We ran PET-OMAD-S (machine-learned potential) on YCu₂Si (Cmcm, orthorhombic) and found that its heat of formation is -0.50 eV atom⁻¹. When AlCo₃ (Pm-3m, cubic) is calculated with PBEsol (remark: doubtful), the atomic volume is 11.0 Å³/atom. We ran SevenNet-0 (machine-learned potential) on BaLiSeF (P4/nmm, tetragonal) and found that its second-order elastic constant C44 is 23.72 GPa, its ν (Hill average) is 0.290, its aggregate compressional wave velocity VP is 3.925 km/s, its polycrystalline shear wave velocity is 2.134 km/s and its Debye temperature from elastic wave velocities is 252.5 K. We ran PBEsol on Hf₅CrN₆ (C2/m, monoclinic) (remark: not the ground state) and found that its spin polarisation near the Fermi level is 12.38 %. When YTeS (Cm) is calculated with HSE06, the computed VBM–CBM gap is 1.87 eV. We ran PBEsol on Pb₂SnS₃ (Pmmn, orthorhombic) and found that its ρ is 6.950 g/cc, its mean nearest-neighbor separation is 2.842 Å, its a-axis lattice constant is 4.127 Å, its lattice constant b is 12.39 Å, its lattice parameter c is 5.881 Å and its shortest interatomic distance involving Pb is 2.905 Å. When ordered Ga₀.₆₂₅Al₀.₃₇₅As (R3m, rhombohedral) (+1% strain along [11-20], no Poisson relaxation) is calculated with PET-MAD-S 1.6 (machine-learned potential), the strain energy Es is 0.868 meV per atom and the longitudinal stress in uniaxial tension (+) or compression (−) is 1.224 GPa. When CsMnBr₃ (Pm-3m, cubic) (fixed CsMnCl₃ cell) is calculated with PBEsol+U, the magnetic moment per atom is 0.00 μB per atom. When Tl2Ag2SeS (P4mm) is calculated with MACE-MPA-0 (machine-learned potential), the atomic volume is 25.6 Å³/atom. When CoCu₄Al₇ (Cmm2, orthorhombic) (pressure: 4 GPa) is calculated with LDA, the atomic volume is 13.0 Å³/atom. When IrCo3Ni (Imm2) (+2% biaxial strain in the (010) plane, other dimensions held) is calculated with rVV10, the computed VBM–CBM gap is 0.00 eV. We ran BEEF-vdW on Hf₃PdCoAgAl₃ (P-6, hexagonal) (fixed Hf₃PdCoCuAl₃ cell) and found that its DOS near EF (about ±0.2 eV) is 0.430 states/eV per atom. When W₃RuN₄ (Fmm2, orthorhombic) is calculated with SevenNet-l3i5 (machine-learned potential), the heat of formation is -0.05 eV atom⁻¹. We ran PBEsol on GaSe2 (P1) (+0.8% uniaxial strain along [100]) and found that its electron effective mass is 0.15 m0. We ran r²SCAN on Y₂InGa₂N₅ (I4mm, tetragonal) and found that its atomic volume is 12.5 Å³/atom. When CS₂ (P4₂/mnm, tetragonal) is calculated with r2SCAN+D3(BJ), the atomic volume is 26.9 Å³/atom. We ran vdW-DF-C09 on ordered Mg₀.₅Hg₀.₂₅Zn₀.₂₅Se₀.₂₅Te₀.₇₅ (P1, triclinic) and found that its electron effective mass is 0.10 m0. When BaCa₂CuSi₂O₈ (P-3m1, trigonal) is calculated with HSE06, the maximum local spin moment is 0.823 μ_B. We ran GW (G0W0@HSE06) on delafossite CuGaO2 (R-3m) and found that its computed minimum vertical band gap is 4.159 eV. In the lab, CuGaO2 (Pna21) shows a band gap of 1.47 eV (powder, diffuse reflectance absorption edge). When LaCo₆As₂ (P4/mmm, tetragonal) is calculated with BLYP, the computed VBM–CBM gap is 0.00 eV. When Ag₅Li₃ (P4/mmm, tetragonal) (pressure: 12 GPa) is calculated with PET-MAD-S 1.6 (machine-learned potential), the atomic volume is 14.2 Å³/atom. We ran rVV10 on C₆H₁₀N₂O₄ (Ibam, orthorhombic) (pressure: 4 GPa) and found that its atomic volume is 7.2 Å³/atom. In experiments on C6H10N2O4 (Ibam) at ambient pressure, the volume is 8.17 Å³/atom (293 K, diffraction). When Sr₂RuPt₃Si₄ (P-4m2, tetragonal) is calculated with PET-OMat-S (machine-learned potential), the heat of formation is -0.87 eV atom⁻¹. When Mg₃Nb₂O₈ (C2/m, monoclinic) is calculated with DD-RSH-CAM, the computed VBM–CBM gap is 7.61 eV. We ran LDA on ordered Cd₀.₅Zn₀.₅Pd (Fm-3m, cubic) and found that its DOS near EF (about ±0.2 eV) is 0.387 states/eV per atom, its average Fermi velocity is 8.182 10⁵ m/s, its second-order elastic constant C11 is 162.2 GPa, its second-order elastic constant C12 is 174.4 GPa and its second-order elastic constant C44 is 74.05 GPa. When RbLiPtF6 (P-31m) is calculated with r²SCAN, the ρ is 4.940 g/cc, the mean nearest-neighbor separation is 2.119 Å, the a-axis lattice constant is 5.714 Å and the lattice parameter c is 9.545 Å. We ran HSE06 on YTeSe₂O (P4/nmm, tetragonal) (remark: doubtful: it includes the strain energy of another functional's geometry) and found that its heat of formation is -1.62 eV atom⁻¹. We ran r²SCAN on ordered Hf₀.₇₅Ti₀.₂₅RhSi (Cm, monoclinic) and found that its heat of formation is -1.09 eV atom⁻¹. When Ba₂VO₄ (I4/mmm, tetragonal) is calculated with r²SCAN, the second-order elastic constant C44 is 33.95 GPa, the maximum local spin moment is 0.847 μ_B, the ν (Hill average) is 0.280, the aggregate compressional wave velocity VP is 5.209 km/s, the polycrystalline shear wave velocity is 2.880 km/s and the Debye temperature from elastic wave velocities is 386.0 K. We ran r²SCAN on AgIn₃ (Pmmn, orthorhombic) and found that its heat of formation is 0.02 eV atom⁻¹. We ran LDA on CuCoS₂ (P6₃/mmc, hexagonal) and found that its atomic volume is 15.2 Å³/atom. We ran HSE06 on LuPt₇ (Fm-3m, cubic) (remark: doubtful: it includes the strain energy of another functional's geometry) and found that its heat of formation is -0.57 eV atom⁻¹.